Within r2SCAN+U, monoclinic TiV3O9 [C2/m] is found to have a B0 of 136 GPa.
ilmenite-type MgGeO3 [R-3] (temperature: 300, grain: 20) was studied in DFT-HSE06, where its HSE06 BTE lattice thermal conductivity κL in the best-conducting direction at room temperature equals 17.48 W m⁻¹ K⁻¹, its directionally averaged lattice thermal conductivity κL of the isotopically pure crystal at room temperature from the HSE06 phonon BTE equals 16.72 W m⁻¹ K⁻¹, its fractional four-phonon scattering rate Γ4/Γ_tot of heat-carrying phonons at room temperature from the HSE06 Boltzmann transport equation (BTE) equals 3.2 %, its phonon mean free path at which the normalized cumulative κL reaches 0.5 (BTE with HSE06, T = 300 K) equals 62.7 nm, its κph(300 K) along a from HSE06 Boltzmann transport calculations equals 17.48 W m⁻¹ K⁻¹ and its lattice thermal conductivity along the b axis at room temperature from the Boltzmann transport equation with HSE06 equals 17.48 W m⁻¹ K⁻¹.
Within r2SCANh, orthorhombic LaO(O2) [Cmcm] is found to have a mean atomic volume of 13.4 Å^3/atom.
Within r2SCAN+rVV10, wurtzite indium phosphide [P63mc] (temperature: 300, grain: 2) is found to have a c-axis lattice thermal conductivity at room temperature from the Boltzmann transport equation with r2SCAN of 59.84 W m⁻¹ K⁻¹. In experiments on InP (F-43m), the thermal conductivity is 68 W/(m K) (300 K, handbook value).
Al2PbTe [I-42d] was studied in Boltzmann equation in r2SCAN+rVV10, where its relative coherence contribution to the lattice thermal conductivity at room temperature (BTE, r2SCAN) equals 1.02 %, its lattice thermal conductivity anisotropy ratio κ_max/κ_min at room temperature (BTE, r2SCAN) equals 1.20, its smallest eigenvalue of the κL tensor at room temperature (r2SCAN-BTE) equals 7.01 W m⁻¹ K⁻¹, its mean relative spectral width of the phonon modes at room temperature from Boltzmann transport theory at the r²SCAN level equals 1.02 % and its average lattice thermal conductivity at room temperature (r2SCAN+rVV10) equals 7.94 W m⁻¹ K⁻¹.
Within DFT-PBEsol, Sc3TiN4 [Cmmm] is found to have a mean atomic volume of 10.6 Å^3/atom.
Within DFT-r2SCAN, tetragonal Y2SiS [I41/amd] (remark: without scattering by electrons; metallic, and in good metals electrons carry most of the heat; the lattice part leaves out scattering by electrons, so may be too high) is found to have an electronic thermal conductivity at room temperature from the Wiedemann–Franz law (PBEsol) of 23.00 W m⁻¹ K⁻¹, a lattice thermal conductivity κa at room temperature from r2SCAN BTE calculations of 16.22 W m⁻¹ K⁻¹, a component of the lattice thermal conductivity tensor along b at room temperature (DFT-r2SCAN, BTE) of 16.22 W m⁻¹ K⁻¹, a c-axis lattice thermal conductivity at room temperature from the Boltzmann transport equation with r2SCAN of 12.17 W m⁻¹ K⁻¹, an average lattice thermal conductivity κL at room temperature without isotope scattering (Boltzmann transport equation, r2SCAN) of 14.93 W m⁻¹ K⁻¹ and a r2SCAN-BTE phonon thermal conductivity at room temperature, maximised over all directions of 16.22 W m⁻¹ K⁻¹.
the (311) cubic Lu6Mn23 surface [Fm-3m] was studied in DFT-r2SCAN, where its surface energy equals 1.82 J/m².
Na5Cu3HAs4O16 [P-1] was studied in r2SCAN+U, where its maximum atomic magnetic moment μ_max equals 0.74 μB, its net magnetization equals 0.00 T and its energy gain of the FM state over the most stable alternative spin configuration equals -8 meV per magnetic atom.
cubic Zn4OS3 [P-43m] was studied in DFT-r2SCAN, where its G equals 37 GPa and its Young's modulus equals 97 GPa.
monoclinic Sc6SbSe5 [C2/m] was studied in DFT-r2SCAN, where its width of the energy window where the principal components of Re ε differ in sign equals 0.00 eV, its metric chroma (C*) equals 15, its CIELAB lightness equals 50, its a* value equals 7, its b* value equals -13 and its minimum plasma frequency over polarization directions equals 3.61 eV.
orthorhombic Bi4O4Se3 [Amm2] was studied in HSE06 with spin-orbit coupling, where its linear-in-k spin-splitting parameter of the conduction band edge from HSE06 equals 2.47 eV Å, its overall single-axis fraction of the CBM spin texture (HSE06) equals 98 %, its difference between the minimum direct gap and the fundamental gap (HSE06+SOC) equals 0.07 eV, its HSE06 overall share of valence-band-edge spins along a single axis equals 99 %, its valley splitting Δv of the valence band edge at the HSE06 level equals 0.000 meV and its Rashba character of the spin texture around the conduction band minimum in HSE06 equals 47 %.
Within DFT-r2SCAN, tetragonal Ti2V2Ni [I4/mmm] is found to have a mean atomic volume of 13.9 Å^3/atom.
Within Boltzmann equation in r2SCAN, Pb2UO2(PO4)2 [P-1] is found to have a relative coherence contribution to the lattice thermal conductivity at room temperature (BTE, r2SCAN) of 26.69 %, a lattice thermal conductivity anisotropy ratio κ_max/κ_min at room temperature (BTE, r2SCAN) of 1.49, a smallest eigenvalue of the κL tensor at room temperature (r2SCAN-BTE) of 0.87 W m⁻¹ K⁻¹, a mean relative spectral width of the phonon modes at room temperature from Boltzmann transport theory at the r²SCAN level of 3.66 % and an orientationally averaged κ_lat at room temperature from r2SCAN of 1.05 W m⁻¹ K⁻¹.
Within DFT-r2SCAN, Sc4ZrN5 [I4/m] is found to have a net spin moment of 0.00 Bohr magnetons per atom.
tetragonal NiRhTeO6 [P42nm] was studied in PBEsol+U, of the electrons alone, at long wavelengths, where its refractive index anisotropy (Δn) equals 0.195 and its refr. index equals 3.133.
Within DFT-r2SCAN, the (26-1) monoclinic Zr2Ni6Cu surface [C2/m] (spin-unpolarized) is found to have a surface energy of 2.33 J/m².
rhombohedral BiSbTe3 [R3m] was studied in r2SCAN+rVV10, where its r2SCAN-BTE phonon thermal conductivity at room temperature, maximised over all directions equals 1.85 W m⁻¹ K⁻¹.
Within r2SCANh, monoclinic InAl2Sb3 [Cc] is found to have a mean atomic volume of 30.9 Å^3/atom.
Within r2SCAN+rVV10, the (112) orthorhombic TaW3 surface [Immm] is found to have a surface energy of 3.74 J/m².
Within Boltzmann equation in r2SCAN, monoclinic BaGa4O7 [C2/c] is found to have a relative coherence contribution to the lattice thermal conductivity at room temperature (BTE, r2SCAN) of 8.34 %, a lattice thermal conductivity anisotropy ratio κ_max/κ_min at room temperature (BTE, r2SCAN) of 1.67, a smallest eigenvalue of the κL tensor at room temperature (r2SCAN-BTE) of 3.70 W m⁻¹ K⁻¹, an average frequency-normalised phonon broadening at room temperature at the r2SCAN level of 1.9 % and an orientationally averaged κ_lat at room temperature from r2SCAN of 4.62 W m⁻¹ K⁻¹.
Within r2SCAN+rVV10, cubic Cu3TaTe4 (copper tantalum telluride) [P-43m] is found to have a frequency of the lowest Γ-point optical mode of 64 1/cm, a highest zone-centre vibrational frequency including the LO shift of 228 1/cm and an average polar-mode frequency ⟨ω⟩ of 120 1/cm.
Within DFT-r2SCAN, the (010) orthorhombic Ti3GeO8 surface [Cmmm] is found to have a surface energy of 0.69 J/m².
Mg3ZnS4 [P-43m] was studied in r2SCAN+rVV10, where its G equals 23 GPa and its Young's modulus equals 62 GPa.
monoclinic HfZrS6 [Pm] was studied in r2SCAN+rVV10, where its largest principal value of the lattice thermal conductivity tensor at room temperature from r²SCAN with van der Waals interactions equals 21.6 W m⁻¹ K⁻¹.
YIn2Sn [P4/mmm] was studied in r2SCAN+rVV10, where its calculated density equals 7.36 g/cm³, its energy above the convex hull of competing phases equals 9 meV atom⁻¹, its atomisation energy per atom equals 3.81 eV/atom and its total DOS at the Fermi energy equals 0.45 per eV per atom.
Within DFT-HSE06, Li2HfP2 [P-4m2] is found to have a calculated band gap of 1.14 eV.
Ho3InN [Pm-3m] was studied in r2SCAN+rVV10, where its mean atomic volume equals 21.4 Å^3/atom. In experiments on Ho3InN (Pm-3m), the volume is 21.59 Å³/atom (diffraction).
Within DFT-r2SCAN, tetragonal LiSc3O4 [I4/mmm] is found to have a calculated density of 4.13 g/cm³, an energy above the convex hull of competing phases of 32 meV atom⁻¹, an atomisation energy per atom of 6.33 eV/atom and a total DOS at the Fermi energy of 0.28 per eV per atom.
Within r2SCAN+rVV10, the (-211) triclinic Hg8Bi surface [P-1] is found to have a surface energy of 0.52 J/m².
monoclinic PbY2Te4 [P2/m] was studied in DFT-HSE06, where its calculated direct band gap equals 1.74 eV.
Fe2SiSe4 [Pnma] was studied in DFT-r2SCAN, where its maximum atomic magnetic moment μ_max equals 3.41 μB, its net magnetization equals 0.00 T and its energy gain of the FM state over the most stable alternative spin configuration equals -85 meV per magnetic atom. In the lab, Fe2SiSe4 (Pnma) shows an ordered moment of 4.04 μB (olivine-type orthorhombic, for Fe, 80 K, powder neutron diffraction).